First-principles data

PET-MAD-S 1.6 (machine-learned potential) run on Zr2Ge (P4/nmm) finished: volume = 20.4 Å³ per atom
rVV10 run on C2H6N10O2 (P-1), pressurized to 1.5 GPa finished: volume = 8.3 Å³ per atom; vs expt.: C2H6N10O2 (P-1) at ambient pressure: volume 8.73 Å³/atom (153 K, diffraction)
hybrid DFT (HSE06) run on Sc7Ni2Te2 (Imm2), -3% uniaxial strain along [100] finished: volume = 21.2 Å³ per atom
hybrid DFT (HSE06) run on KCuF6 (R-3) (remark: doubtful: two programs disagree under PBEsol) finished: volume = 14.8 Å³ per atom
PET-OMat-S (machine-learned potential) run on Ca3Ga2O6 (I4/mmm), +1% uniaxial strain parallel to [100] finished: volume = 12.7 Å³ per atom
MACE-MPA-0 (machine-learned potential) run on In2MnSn2S6 (C2/m) finished: volume = 23.6 Å³ per atom
DFT (r2SCAN) run on Pd2AgCu3 (I4/mmm) finished: volume = 13.5 Å³ per atom
MACE-MPA-0+D3(BJ) (machine-learned potential) run on IrSeBr (Pmmn), pressurized to 1 GPa (remark: doubtful: it relaxed to a cell whose proportions differ from the given one's by over 8%) finished: volume = 22.3 Å³ per atom
HSE06+D3(BJ) run on C6Br6 (P21/c) finished: volume = 20.8 Å³ per atom
r2SCAN+rVV10 run on Hf2Ni2AlAs (I-42d) finished: volume = 16.5 Å³ per atom
DFT (PBEsol) run on Li3MgAl4 (P-4m2) finished: volume = 16.8 Å³ per atom
DFT (PBEsol) run on NaCdF3 (R3c), -1% uniaxial strain parallel to [11-20] finished: volume = 14.4 Å³ per atom
rVV10 run on C7H3IN4 (P21) finished: volume = 12.9 Å³ per atom; vs expt.: volume 13.22 Å³/atom (100 K, diffraction)
Stillinger-Weber (force field) run on Zn2STe (I-42d) finished: volume = 24.2 Å³ per atom
GFN1-xTB (tight binding) run on SiGe (Pmma) finished: volume = 23.1 Å³ per atom
hybrid DFT (HSE06) run on CoWSb2 (P63/mmc) finished: volume = 17.9 Å³ per atom
DFT (PBEsol) run on Zr3NiO (Cmcm) finished: volume = 15.6 Å³ per atom
GFN1-xTB (tight binding) run on Pb4HgSe5 (I4/mmm) finished: volume = 25.5 Å³ per atom
DFT (PBEsol) run on Cd3Zn2S3Te2 (I-4m2) finished: volume = 25.9 Å³ per atom
PET-OMat-S (machine-learned potential) run on La4PtPS2 (P2/m) finished: volume = 26.8 Å³ per atom
DFT (PBEsol) run on Sn4GeSiC2 (Pm), at 2 GPa finished: volume = 21.4 Å³ per atom
DFT (PBEsol) run on Ta2WCo5 (Pmmm), at 8 GPa finished: volume = 12.0 Å³ per atom
PBEsol+D3 run on SrGeF (R-3m) finished: volume = 20.4 Å³ per atom
DFT (PBEsol) run on Mo7Co6 (R-3m), +3% uniaxial strain along [1-100] finished: volume = 12.9 Å³ per atom
SevenNet-l3i5+D3(BJ) (machine-learned potential) run on In2GaSe2S (P3m1) finished: volume = 26.9 Å³ per atom
DFT (r2SCAN) run on Cr2C (I4/mcm) finished: volume = 8.9 Å³ per atom
LDA+U run on C8H4Cr2O8P2 (Cmce) finished: volume = 12.0 Å³ per atom; vs expt.: volume 14.39 Å³/atom (123 K, diffraction)
HISS run on Mo4AuGeC2 (P-6m2) finished: volume = 13.3 Å³ per atom
MS-B86bl run on β-Zr (Im-3m) finished: volume = 22.7 Å³ per atom; vs expt.: volume 23.72 Å³/atom (diffraction)
MACE-MPA-0 (machine-learned potential) run on Mn2Fe3In3 (Pmmm) finished: volume = 15.7 Å³ per atom
DFT (PBEsol) run on Y4Pt4GaSn (P4/mbm) finished: volume = 20.9 Å³ per atom
DFT (PBEsol) run on Hf3SnO2 (C2/m) finished: volume = 15.5 Å³ per atom